First-principles data

Calculations on the (11-20) Ca4Mg3 surface (R-3) (14.9-Å-thick slab) with DFT-r2SCAN yield an average DOS within approximately ±0.2 eV of the Fermi level of 0.924 states/eV per atom. With DFT-PBEsol, we obtain for NaCuF3 (Pnma) (remark: doubtful: it relaxed to a cell whose proportions differ from the given one's by over 8%) a volume per atom of 11 Å³ per atom. With DFT-PBEsol, we obtain for In substituting for Ge in Cr3GeC (Cmcm) (1 in 6) a substitution energy of 1.6 eV. Calculations on a thin (110)-oriented layer of TiMo2 (thickness: approx. 11 Å) with DFT-r2SCAN yield an average DOS within approximately ±0.2 eV of the Fermi level of 0.860 states/eV per atom. With DFT-PBEsol, we obtain for the (001) La2CrO6 surface (C2/c) (4.0-Å-thick slab) a surface energy of 0.7 J m-2. With DFT (LDA), we obtain for a neutral Zn vacancy in ZrMoZn4 (F-43m) (calculated in a cell of 24 atoms) an average DOS within approximately ±0.4 eV of the Fermi level of 0.705 states/eV per atom. With SOGGA, we obtain for the (110) surface of Co3Zn (P4/mmm) (7.1 Å film) a net magnetization of 1.2 μB/atom. Calculations on the (11-20) RuRh2Co surface (R-3m) (7.9-Å-thick slab) with DFT-PBEsol yield a calculated VBM–CBM gap of 0.0 eV. Calculations on full-Heusler HfNi2Sn (Fm-3m) with DFT-HSE06 (remark: doubtful: it includes the strain energy of another functional's geometry) yield a ΔH_f of -0.6 eV atom⁻¹. Calculations on Ga6TeSe2S3 (P3m1) with HSE06+D3(BJ) (remark: doubtful: it includes the strain energy of another functional's geometry) yield a ΔH_f of -0.7 eV atom⁻¹. Measurements on CsBrF6 (R-3) find a = 7.799, c = 7.963 Å (diffraction). Calculations on CsBrF6 (R-3) with DFT-HSE06 yield a lattice parameter a of 8.063 Å, a unit-cell edge length c of 8.165 Å, a mass density of 3.542 g/cc, an average nearest-neighbor distance of 2.029 Å and an avg. distance from Br to its 6 NNs of 1.864 Å. With DFT-HSE06, we obtain for Pt7Zn2 (P-31m) a Debye temperature derived from elastic moduli of 271.6 K. Calculations on a neutral Se vacancy (site 4 of 8) in Hf2ZrTiSe8 (P3m1) (calculated in a cell of 36 atoms) with rev-vdW-DF2 yield a calculated HOMO-LUMO gap of 0.000 eV. Calculations on the (100) Ca2GeP2 surface (Cmc21) (7.6-Å-thick slab) with PBEsol+D3(BJ) yield an ionization energy of 3.3 eV. Calculations on Co4Ga3Ge (P4/mmm) with DFT (LDA) yield an average DOS within approximately ±0.2 eV of the Fermi level of 0.676 states/eV per atom, an electron spin polarization in an energy window around E_F of 16.97 % and a highest spin magnetic moment among all atomic sites of 0.476 Bohr magnetons. With DFT-HSE06, we obtain for the (11-20) surface of HgSbAs (R3m) (7.8 Å film) a calculated minimum direct energy gap of 1.292 eV. Calculations on the (0001) Ga3Bi surface (P63/mmc) (4.6-Å-thick slab) with r2SCAN-L (remark: doubtful) yield a work function φ of 4.3 eV. With DFT-r2SCAN, we obtain for the (11-20) surface of TaNbN2 (P-6m2) (7.3 Å film) a work function φ of 4.4 eV. Calculations on a neutral As-on-In antisite (site 7 of 7) in In7GaAsSb7 (Cm) (48-atom cell) with DFT-PBEsol yield an average nearest-neighbor outward relaxation at the defect site of -0.028 Å and a maximum host-atom displacement of 0.037 Å. With SevenNet-l3i5 (machine-learned potential), we obtain for a neutral Zr vacancy (next to 2 S and 4 Se) in ZrSSe (P2/m) (vs. pure elements, 24 atoms/cell) (remark: doubtful: it includes the strain energy of another functional's geometry) a defect formation energy of 6.5 eV. With MS2, we obtain for Al2SnTe (I-42d) (remark: doubtful: it includes the strain energy of another functional's geometry) a ΔH_f of -0.2 eV atom⁻¹. With DFT-PBEsol, we obtain for a neutral Sc antisite on the Al site (site 2 of 2) in ScInAlN3 (P3m1) (vs. pure elements, 36 atoms/cell) a defect formation energy of -1.2 eV. Calculations on a neutral Cr antisite on the As site in Cr3As (Pm-3n) (calculated in a cell of 32 atoms) with PBEsol+DMFT yield a maximum dynamically screened moment of a d shell in the paramagnetic state of 0.496 Bohr magnetons and an instantaneous d-shell moment (maximum over sites) of 2.046 Bohr magnetons. Calculations on the (100) BaYBi surface (I4/mmm) (9.8-Å-thick slab) with DFT-PBEsol yield a work function φ of 2.9 eV. With BLYP, we obtain for the (11-20) surface of AlSnS2 (R-3m) (6.9 Å film) (remark: doubtful: it includes the strain energy of another functional's geometry) a surface energy of -0.1 J m-2. Calculations on Mg5VO6 (C2/m) with DFT-PBEsol yield a volume per atom of 9 Å³ per atom. With DFT-r2SCAN, we obtain for the (100) surface of BaTiRhP2 (I-4m2) (7.9 Å film) (remark: doubtful: it includes the strain energy of another functional's geometry) a surface energy of 1.4 J m-2. Calculations on a 2D sheet of InSbTe3 (P2/m) (2 monolayers) with r2SCAN+D3(BJ) yield an average nearest-neighbor distance of 2.963 Å, a thickness d from the bottommost to the topmost atom of 17.50 Å and a mean interlayer spacing ⟨d⟩ of 10.25 Å. With r2SCAN+rVV10, we obtain for a W atom occupying a Fe lattice site (8-fold site) in Fe3Al2Si3 (P-1) (1 in every 12 substituted) a substitution energy of 0.9 eV. With DD-r2SCANH, we obtain for Sr3HfGe2O9 (P-3m1) a calculated widest DOS gap near the Fermi level E_F of 5.472 eV and a calculated HOMO-LUMO gap of 5.472 eV. Calculations on Ni3Si (Pm-3m) with DFT-r2SCAN yield an average DOS within approximately ±0.4 eV of the Fermi level of 0.603 states/eV per atom. With DFT-PBEsol, we obtain for a neutral La vacancy in LaPd7 (Fm-3m) (32-atom supercell, Pd-rich conditions) a defect formation energy of 1.6 eV.